Calculated properties

Experimentally, ZnTe (F-43m) has a shear modulus of 23.4 GPa and a Young's modulus of 61.1 GPa. With PET-OMAD-S (machine-learned potential), we obtain for wurtzite zinc telluride (P6$_{3}$mc) a Voigt–Reuss–Hill shear modulus of 23.25 GPa, an aggregate Young's modulus Y (VRH) of 60.09 GPa, an elastic constant C$_{11}$ of 81.65 GPa, an elastic constant C$_{12}$ of 36.80 GPa, an elastic constant C$_{13}$ of 25.94 GPa and an elastic constant C$_{33}$ of 93.84 GPa.

Calculations on Si3C2Ge (P3m1) (at 2 GPa) with DFT-LDA (remark: doubtful: the average over energy may be far from the value at the Fermi level itself, and can even change the other way) yield a density of states N(E) averaged over approximately E$_{F}$ ± 0.4 eV of 0.218 states/eV per atom.

Calculations on InGaAlN$_{3}$ (P3m1) (+3.6% strain along [0001], no Poisson relaxation) with GGA-PBEsol yield an energy relative to the unstrained structure of 16.05 meV atom⁻¹ and a uniaxial stress σ (positive in tension) of 11.55 GPa.

With AM05, we obtain for BaFe$_{2}$S$_{4}$ (I4/m) (uniaxially strained by -1.5% along [001]) an energy relative to the unstrained structure of 2.533 meV atom⁻¹ and a uniaxial stress σ (positive in tension) of -2.785 GPa.

With GGA-PBEsol, we obtain for tantalum trialuminide (Pm-3m) a density of states N(E) averaged over approximately E$_{F}$ ± 0.2 eV of 0.565 states/eV per atom and an average v$_{F}$ of 5.592 10⁵ m/s.

With r²SCAN, we obtain for LaIr$_{3}$Si$_{2}$ (P6/mmm) (remark: doubtful: it includes the strain energy of another functional's geometry) a formation energy from the elements of -0.99 eV atom⁻¹.

Calculations on InGaPAs (P3m1) (-2.4% (0001) biaxial strain) with PBEsol+D3 yield a minimum optical phonon frequency ω$_{min}$ at the Γ point (imaginary modes negative) of 40.67 cm-1.

In experiments on CdO (Fm-3m), the Debye temperature is 255 K (NaCl type, 298 K, diffraction, X-ray Debye-Waller factors). With GGA-PBEsol, we obtain for monteponite (cadmium(II) oxide) a speed of sound (longitudinal, polycrystalline) of 5.066 km/s, a shear sound speed (polycrystalline) of 2.426 km/s and an elastic Debye temperature θ$_{D}$ of 345.4 K.

Calculations on PbGeCSe (P3m1) (lattice fixed to that of PbSnCSe) with rev-vdW-DF2 (remark: doubtful) yield a density of states N(E) averaged over approximately E$_{F}$ ± 0.2 eV of 0.112 states/eV per atom.

Calculations on InGa$_{3}$Al$_{2}$N$_{6}$ (Cm) (uniaxially strained by +2% along [010]) with r²SCAN yield a lattice constant a of 11.79 Å, a lattice parameter b of 3.272 Å, a lattice parameter c of 7.605 Å, a density ρ of 5.415 g cm⁻³, a mean nearest-neighbor separation of 1.937 Å and a shortest bond length from In to its first coordination sphere of 2.087 Å.

With PBE+U, we obtain for MgFeTi$_{2}$O$_{6}$ (P1) a net magnetic moment μ of 0.00 Bohr magnetons per atom.

Calculations on Ni$_{6}$InBi (Pmm2) with PET-OMat-S (machine-learned potential) yield an average volume per atom of 13.5 A^3/atom.

Calculations on TiPtS$_{2}$Se$_{2}$ (P-3m1) with rev-vdW-DF2 yield a formation energy from the elements of -0.88 eV atom⁻¹.

Calculations on Ta$_{4}$NbC$_{5}$ (I4/mmm) with PET-OMAD-S (machine-learned potential) (remark: without LO-TO splitting) yield a highest optical phonon frequency at Γ of 648 cm-1.

With HSE06@PBE, we obtain for K3P (P63/mmc) (on the lattice of K3As) a calculated minimum direct band gap of 0.722 eV.

Calculations on a free-standing 2D crystal of Ga$_{6}$TeSe$_{2}$S$_{3}$ (+1.6% uniaxial strain along the shortest lattice vector, other dimensions fixed) with r²SCAN (remark: doubtful) yield an ionization potential (IP) of 6.22 eV.

With PET-OMat-S (machine-learned potential), we obtain for Zn$_{3}$P$_{2}$O$_{8}$ (C2/c) (uniaxially strained by +1.6% along [010]) an energy relative to the unstrained structure of 0.721 meV atom⁻¹ and a uniaxial stress σ (positive in tension) of 1.073 GPa.

In experiments on unstrained ZnS (cubic, F-43m), the static permittivity is 8.2 (single crystal, free (constant stress)). With GGA-PBE, we obtain for zincblende zinc sulphide (+2% (111) biaxial strain) a static ε$_{r}$ of 9.9.

With PBE+U, we obtain for Bi$_{3}$Cr$_{2}$MnO$_{9}$ (Cmc2$_{1}$) a net magnetic moment μ of 0.67 Bohr magnetons per atom.

Calculations on MgCdO$_{2}$ (R-3m) with r²SCAN yield a density ρ of 6.248 g cm⁻³, a mean nearest-neighbor separation of 2.192 Å, a lattice constant a of 3.140 Å, a lattice parameter c of 15.75 Å and an average distance from the Cd site to its 6 nearest neighbors of 2.344 Å.

With PET-OMat-S (machine-learned potential), we obtain for NiAg (P4/mmm) (remark: without LO-TO splitting) a highest optical phonon frequency at Γ of 223 cm-1.

Calculations on cubic SZO (Pm-3m) with TPSS (remark: doubtful) yield a hole conductivity effective mass (directional harmonic mean) of 1.254 m_0.

Calculations on MoPtS$_{4}$ (P-6m2) with rev-vdW-DF2 yield a density of states N(E) averaged over approximately E$_{F}$ ± 0.2 eV of 0.514 states/eV per atom.

With PBE0@PBE, we obtain for a free-standing 2D crystal of BiInSe$_{2}$Te (-0.5% in-plane biaxial strain) a calculated minimum direct band gap of 2.416 eV.